Computed values

| compound | symmetry | system | experiment | method | remark | result |
|---|---|---|---|---|---|---|
| BaMgO₄ | C2, monoclinic | - | - | DFT (r2SCAN) | - | enthalpy of formation -1.79 eV per atom |
| Cu₃C | R3̄c, rhombohedral | - | - | PET-OMat-S (machine-learned potential) | - | K0 74 GPa |
| Heusler TiCo₂Sn | Fm3̄m, cubic | - | saturation moment per atom 0.49 μB | SOGGA | - | total magnetic moment per atom 0.50 μ_B/atom |
| AgHgAlGaO₄ | P6̄m2, hexagonal | superlattice, 2/2 stacking | - | WC | - | mean density of states in a window of roughly ±0.4 eV centred on EF 0.294 states/eV per atom |
| CeSeBr | P4/nmm, tetragonal | - | - | SevenNet-l3i5 (machine-learned potential) | - | Hill shear modulus 24.56 GPa; E_VRH 64.02 GPa; c11 70.57 GPa; c12 41.86 GPa; c13 37.99 GPa; c33 122.2 GPa |
| Y₅C | R3̄m, rhombohedral | - | - | DFT (r2SCAN) | - | crystallographic density Dx 4.457 g/cm³; ⟨dNN⟩ 3.030 Å; unit-cell parameter a 3.600 Å; cell parameter along the c axis 45.45 Å; C–neighbour distance averaged over the 6 closest atoms 2.478 Å |
| 3C-GeC | - | - | - | GFN1-xTB (tight binding) | - | me* 0.36 m_0 |
| ordered In₀.₇₅Ga₀.₂₅Te₀.₂₅Se₀.₂₅S₀.₅ | Pm, monoclinic | superlattice, 3/3 stacking | - | MN12-SX | - | computed Eg 1.26 eV |
| ordered ZrS₁.₂₅Se₀.₅Te₀.₂₅ | P3m1, trigonal | - | - | r2SCAN+D3(BJ) | - | enthalpy of formation -1.68 eV per atom |
| TiMnCo4Sn2 | P4/mmm | 1 + 1 superlattice | - | DFT (PBEsol) | - | crystallographic density Dx 9.040 g/cm³; ⟨dNN⟩ 2.580 Å; unit-cell parameter a 4.223 Å; cell parameter along the c axis 5.934 Å; Mn–neighbour distance averaged over the 8 closest atoms 2.581 Å; Ti–neighbour distance averaged over the 8 closest atoms 2.579 Å |
| wurtzite InAs | - | - | InAs (4-coordinated, F-43m): bulk modulus 59.2 GPa | DFT (LDA) | - | K0 61 GPa |
| Heusler FeCo₂Ge | - | - | - | DFT (r2SCAN) | - | K0 211 GPa |
| Ti₆InSn | Pmm2, orthorhombic | superlattice, 1/1 stacking | - | DFT (r2SCAN) | - | Sn–neighbour distance averaged over the 12 closest atoms 2.944 Å |
| NbIn | R3̄m, rhombohedral | - | - | DFT (LDA) | doubtful: it includes the strain energy of another functional's geometry | enthalpy of formation 0.24 eV per atom |
| TaSi₂ | Fddd, orthorhombic | - | TaSi2 (P6222): Young's modulus 337 GPa (293 K), Poisson's ratio 0.1892 (single crystal, resonant ultrasound spectroscopy); TaSi2 (P6422): shear modulus 151 GPa (295 K, resonant ultrasound spectroscopy) | DFT (PBEsol) | - | mean density of states in a window of roughly ±0.4 eV centred on EF 0.308 states/eV per atom; Hill shear modulus 121.0 GPa; E_VRH 297.9 GPa; ν_VRH 0.231; longitudinal sound speed in the polycrystalline material 6.153 km/s; vt (polycrystal) 3.639 km/s |
| MnB₂ | P6/mmm, hexagonal | - | ordered moment 2.6 μB (for Mn, by neutron diffraction) | DFT (LDA) | not the ground state | mean density of states in a window of roughly ±0.4 eV centred on EF 0.383 states/eV per atom; spin polarisation of the electronic states near the Fermi level -5.30 %; maximum site-projected spin moment 1.574 μB; MCA energy (positive for easy-axis anisotropy) -0.110 meV/atom; uniaxial magnetocrystalline anisotropy constant Ku (positive for easy axis) -2.478 MJ/m³; local orbital moment on the most magnetic species -0.001 μB |